Au2Al6Si (P-62m) by DFT (PBEsol) → volume per atom 16.6 Å3/atom
Sr2CaCd2 (I4/mmm) by DFT (PBEsol) → volume per atom 33.4 Å3/atom
LiYPtSn (F-43m) by DFT (r2SCAN) → volume per atom 18.8 Å3/atom
LiLa2CuO4 (P4/mmm) by DFT (r2SCAN) → volume per atom 14.2 Å3/atom
Cs2BaHgSb2 (Pmc2_1) by r²SCAN+rVV10 → volume per atom 40.5 Å3/atom
SrAg5In (I-4m2) by DFT (r2SCAN) → volume per atom 21.0 Å3/atom
α-ZnP2O6 (C2/c) by DFT (r2SCAN) → volume per atom 11.4 Å3/atom; vs experiment: volume = 11.31 Å³/atom (diffraction)
BaMgPb (P4/nmm) by DFT (r2SCAN) → volume per atom 34.2 Å3/atom
Ta2CoSi2 (Immm) by DFT (PBE) → volume per atom 14.1 Å3/atom
Tl3(CO3)F (P6_3/m) by DFT (r2SCAN) → volume per atom 18.4 Å3/atom; vs experiment: Tl3(CO3)F (P21/m): volume = 18.27 Å³/atom (diffraction)
orthorhombic perovskite SrOsO3 by DFT (r2SCAN) → volume per atom 12.3 Å3/atom
NbSeCl (R3m) by DFT (r2SCAN) → volume per atom 22.0 Å3/atom
CuAlO2 (Fd-3m) by DFT (r2SCAN) → volume per atom 9.1 Å3/atom; vs experiment: CuAlO2 (R-3m): volume = 10.04 Å³/atom (diffraction)
LiSbO3 (Pnma) by DFT (r2SCAN) → volume per atom 10.2 Å3/atom; vs experiment: LiSbO3 (Pnna): volume = 10.78 Å³/atom (diffraction)
Rb2InBrCl2 (Immm) by optB86b-vdW → volume per atom 35.6 Å3/atom
KHf2SbO6 (R3m) by DFT (r2SCAN) → volume per atom 14.6 Å3/atom
LaScSe3 (Cmcm) by rev-vdW-DF2 → volume per atom 24.9 Å3/atom
PbBiO2I (I4mm) by DFT (r2SCAN) → volume per atom 22.7 Å3/atom
Rh4Hg3Sn (Im-3m) by DFT (r2SCAN) → volume per atom 16.7 Å3/atom
LuOCl (P4/nmm) by optB86b-vdW → volume per atom 15.9 Å3/atom
Zn2Al3Sb3Se2 (Imm2) by r²SCAN+rVV10 → volume per atom 26.4 Å3/atom
KScO2 (R-3m) by DFT (r2SCAN) → volume per atom 13.7 Å3/atom
Hf3Pt4Sb4 (P-43m) by DFT (r2SCAN) → volume per atom 23.0 Å3/atom
CuGeSiP3 (Cc) by r²SCAN+rVV10 → volume per atom 18.3 Å3/atom